Calculated properties

* CNNbTa (P63mc): DFT-HSE06 volume 11.0 Å³ per atom
* B2Co2La (I4/mmm): DFT-HSE06 volume 13.0 Å³ per atom
* Br2Cl6I3Sb (P-1), at 6 GPa: DD-RSH-CAM calculated band gap 2.20 eV
* CaO6PdSb2 (R3): MN12-L (remark: doubtful) hole mass (harmonic mean over directions) 5.928 m_e
* trimagnesium diphosphide (P-3m1): DFT-r2SCAN bulk modulus 67 GPa
* AlGa3N4 (Amm2), +1.5% uniaxial strain along [001]: DFT-PBEsol calculated smallest direct gap 2.144 eV [measured: AlGa3N4 (alloy, P63mc): band gap = 3.95 eV (film, 106 nm, 300 K, spectroscopic ellipsometry)]
* anatase-type ZrO2 (I41/amd), -1.2% biaxial strain in the (110) plane: MS-B86bl calculated smallest direct gap 4.396 eV [measured: unstrained ZrO2 (monoclinic, P21/c): smallest direct gap = 5.3 eV (electron energy loss spectroscopy)]
* AgNO4Zn (I-4): DFT-PBEsol volume 12.2 Å³ per atom
* zirconium monoarsenide (R3m): DFT-PBEsol volume 19.9 Å³ per atom [measured: ZrAs (P63/mmc): volume = 20.16 Å³/atom (diffraction)]
* AlCl6Cr (R-3): DFT-HSE06 density 2.922 g/cm³, mean distance to the nearest neighbour 2.341 Å, lattice constant a 5.984 Å, lattice constant c 16.03 Å, mean distance from the Cl site to its 2 nearest neighbours 2.352 Å
* ScZnInO4 (Imma): DFT-PBEsol bulk modulus 155 GPa
* CdGaInO4 (Imma): DFT-r2SCAN lowest optical phonon at the zone centre (negative if imaginary) 99.18 cm⁻¹, mean lattice thermal conductivity at 300 K 11.69 W/(m K), mean lattice thermal conductivity at 300 K with a single isotope of each element 11.80 W/(m K)
* anatase TiO2 (I41/amd), +0.5% uniaxial strain along [110]: DFT-r2SCAN (remark: without LO-TO splitting) highest zone-center phonon frequency 637 cm⁻¹ [measured: unstrained TiO2 (anatase, I41/amd): highest zone-centre phonon = 639 cm⁻¹ (powder, Raman)]
* MoO6TiV2 (R3): DFT-PBEsol volume 9.9 Å³ per atom
* As3Sc4Se (Cmmm), on the lattice of Sc4As3S: optB86b-vdW calculated band gap 0.00 eV
* Al2CaMgPt2 (P-3m1): r2SCAN+rVV10 calculated band gap 0.00 eV
* GeTi (P213): HISS (remark: without LO-TO splitting) highest zone-center phonon frequency 316 cm⁻¹
* MnIn (P6/mmm), +2% uniaxial strain along [11-20]: DFT-r2SCAN net magnetic moment 1.84 μB per atom
* 4Hb-tantalum disulphide, +0.5% biaxial strain in the (0001) plane: rVV10 volume 19.9 Å³ per atom [measured: unstrained TaS2 (Fmm2): volume = 35.06 Å³/atom (diffraction)]
* GePt10Si (P-1): AM05 (remark: doubtful: it includes the strain energy of another functional's geometry) formation energy -0.20 eV per atom
* Hg5Se2Te3 (R3m): DFT-r2SCAN volume 33.1 Å³ per atom
* AlCo2NiPt2 (P4mm): DFT-PBEsol elastic constant C13 190.5 GPa, elastic constant C33 254.9 GPa, elastic constant C44 149.7 GPa, largest spin moment on one atom 1.874 μB, Poisson's ratio (Hill average) 0.301, longitudinal speed of sound in a polycrystal 5.214 km/s
* C7PbSi6 (I-4m2): GFN1-xTB (tight binding) (remark: without LO-TO splitting) highest zone-center phonon frequency 750 cm⁻¹
* MgTe6Zn5 (P-31m): DFT-PBEsol formation energy -0.24 eV per atom